Calculations on GaAl2P2As in #44 with DFT-PBE yield a calculated direct gap Eg,dir of 1.571 eV.
Calculations on cubic lead hafnate with HSE06@PBE yield a calculated direct gap Eg,dir of 3.519 eV. Measurements on PbHfO3 (perovskite, Pbam) find a band gap of 3.4 eV (optical measurement).
Calculations on GeSi5C6 in #156 with r2SCAN+D3(BJ) yield a calculated direct gap Eg,dir of 3.552 eV.
Calculations on GaYN2 in #164 with PW91 yield a calculated direct gap Eg,dir of 0.668 eV.
With HSE06@PBE, we obtain for SrAl6ZrO12 in C2 a calculated direct gap Eg,dir of 5.403 eV.
With DFT (LDA), we obtain for 2H-WS2 in P63/mmc a calculated direct gap Eg,dir of 1.884 eV. In experiments on WS2 (P63/mmc), the smallest direct gap is 1.97 eV (roughly, as the A exciton's energy, at an unstated temperature, by spectroscopic ellipsometry, on exfoliated multilayer flakes).
With DFT-HSE06, we obtain for Pb2KRbCl6 in #123 a calculated direct gap Eg,dir of 2.344 eV.
Calculations on magnesium silicide in #225 with DFT (LDA) (remark: doubtful: the gap is so narrow that the bands may be crossed or inverted) yield a calculated direct gap Eg,dir of 1.989 eV. In experiments on it, the smallest direct gap is 2.17 eV.
With DFT-r2SCAN, we obtain for Al4PAs2Sb in #25 (+3% (001) biaxial strain) a calculated direct gap Eg,dir of 1.154 eV.
With HSE06@PBE, we obtain for Zr3Pb2BaO9 in #38 a calculated direct gap Eg,dir of 4.513 eV.
Calculations on Mg3CdS3Te in #156 (+1% (0001) biaxial strain) with HSE06@PBE yield a calculated direct gap Eg,dir of 1.812 eV.
Calculations on P-gold(I) bromide ([100] axis strained uniaxially by +1%) with HSE06@PBE yield a calculated direct gap Eg,dir of 2.424 eV.